First-principles data

CsYHgSe3 (Cmcm, orthorhombic), (001) in-plane biaxial strain of +2%
functional: DFT (LDA)
hole mass (harmonic mean over directions): 0.374 m_e
energy relative to the unstrained cell: 4.759 meV/atom
mean in-plane stress, positive in tension: 1.248 GPa

BaAg2As2 (I4/mmm, tetragonal), +1.5% uniaxial strain parallel to [100]
functional: PET-MAD-S 1.6 (machine-learned potential)
volume: 24 Å³/atom
measured: unstrained BaAg2As2 (I4/mmm): volume = 23.02 Å³/atom (295 K, diffraction)

InGa3PAs3 (Pmm2, orthorhombic), -1.5% uniaxial strain parallel to [010]
functional: HSE03
computed smallest direct gap: 0.821 eV

B5N4P (R3m, rhombohedral), (0001) in-plane biaxial strain of -1.5%
functional: DFT-PBE
volume: 7 Å³/atom

InScO3 (R32, rhombohedral)
functional: DFT (LDA)
computed band gap: 2.8 eV

Sc5AlN6 (P31m, trigonal)
functional: DFT-PBE
volume: 13 Å³/atom

LiZn2 (P6/mmm, hexagonal)
functional: DFT-r2SCAN
lowest optical phonon at the zone centre (negative if imaginary): -25.32 cm⁻¹

rock-salt HfN, under 4 GPa
functional: PBEsol+SOC
computed band gap: 0.0 eV
measured: HfN (Fm-3m) at ambient pressure: band gap = 0 eV (a metal, no gap)

Os2CdZn4Ga (R-3m), at 16 GPa
functional: DFT-PBE
change in volume: -8.776 %

Ba2LaNbO6 (C2/m, monoclinic), (100) in-plane biaxial strain of -3%
functional: DFT (LDA)
computed smallest direct gap: 3.238 eV

Sb4Ga2Se6Te3, 2D sheet, in-plane ε_xx = ε_yy = +4%
functional: DFT-PBE
remark: doubtful
electron affinity: 4.4 eV

PdCo3 (P-6m2, hexagonal)
functional: DFT-PBE
formation energy: 0.1 eV/atom

Al4AsP3 (P-43m, cubic)
functional: DFT-PBE
density: 2.663 g/cm³
mean distance to the nearest neighbour: 2.401 Å
lattice constant a: 5.561 Å
mean distance from the Al site to its 4 nearest neighbours: 2.408 Å

KMoAl2F6 (Fm-3m), on the lattice of KMoTl2F6
functional: DFT-PBE
largest spin moment on one atom: 2.507 μB

KFeSSe (Cc, monoclinic), (001) in-plane biaxial strain of +1.2%
functional: MACE-MPA-0 (machine-learned potential)
remark: not the ground state
volume: 26 Å³/atom

LaYO3 (P3m1, trigonal), +1.5% uniaxial strain parallel to [0001]
functional: DFT-PBEsol
remark: doubtful
hole mass (harmonic mean over directions): 1.114 m_e

B2NP (Pmm2, orthorhombic), under 1 GPa
functional: DFT (LDA)
volume: 11 Å³/atom

HfTaTiO6 (Imm2)
functional: LAK
net magnetic moment: 0.1 μB/atom

PbGe (F-43m, cubic), uniaxial [111] strain of +1.6%, laterally clamped
functional: DFT-PBEsol
density of states within about 0.2 eV of the Fermi level: 0.170 states/eV per atom
mean Fermi velocity: 8.101 10⁵ m/s
energy relative to the unstrained cell: 1.914 meV/atom
uniaxial stress, positive in tension: 1.294 GPa

BiSbTe3 (Cm, monoclinic)
functional: r²SCAN+rVV10
remark: doubtful
density of states within about 0.2 eV of the Fermi level: 0.025 states/eV per atom

Zr2W2C3 (R3m), -0.5% biaxial strain in the (0001) plane
functional: PET-OMat-S (machine-learned potential)
volume: 13 Å³/atom

La3RuAl2O9 (P4/mmm, tetragonal)
functional: MACE-MPA-0 (machine-learned potential)
shear modulus (Hill average): 83.96 GPa
Young's modulus (Hill average): 221.5 GPa
elastic constant C11: 335.2 GPa
elastic constant C12: 152.2 GPa
elastic constant C13: 135.2 GPa
elastic constant C33: 323.8 GPa

TiMoS4 (P-6m2, hexagonal), (0001) in-plane biaxial strain of -3%
functional: r²SCAN+D3(BJ)
remark: doubtful
density of states within about 0.2 eV of the Fermi level: 0.109 states/eV per atom

TiWAs2 (Imm2)
functional: PET-OMat-S (machine-learned potential)
remark: without LO-TO splitting
highest zone-center phonon frequency: 322 cm-1